Calculated properties

| Crystal | Space group | Theory | Theoretical E_gap [eV] | lab value |
|---|---|---|---|---|
| NbFeRa₂O₆ | I4/mmm | r²SCAN | 1.83 | - |
| kyawthuite (bismuth antimonate) | C2/c | HSE | 4.33 | - |
| Bi₂Pb₂Ca₃O₁₂ | P-31c | HSE | 2.68 | - |
| SnIn₂Rh₂ | P-3m1 | r²SCAN | 0.00 | - |
| Al₃CuRu₂ | P4/mmm | LDA | 0.00 | - |
| RhYO₃ | R-3c | HSE | 2.66 | - |
| MoNa₃O₄Cl | P4/nmm | HSE | 5.88 | - |
| HfTiN2 | P63/mmc | r²SCAN | 0.00 | - |
| CuCsO | Cmcm | DD-r2SCANH with spin-orbit coupling | 3.05 | - |
| chalcopyrite copper aluminum diselenide | I-42d | HSE | 2.33 | band gap = 2.67 eV (295 K) |
| zirconium nitride fluoride (ZrNF) | P2₁/c | TASK | 3.02 | - |
| In2TeSe4 | I4/m | r2SCAN+rVV10 | 1.62 | - |
| HfRb₄O₄ | P-42₁c | HSE | 4.46 | - |
| Ga₃InN₄ | P6₃mc | HSE | 2.33 | In0.25Ga0.75N (alloy, wurtzite, P63mc): band gap = 2.71 eV (film, spectroscopic ellipsometry) |
| cesium lithium tungstate (CsLiWO₄) | C222₁ | HSE | 6.16 | - |
| half-Heusler BiNiY | F-43m | r²SCAN | 0.31 | - |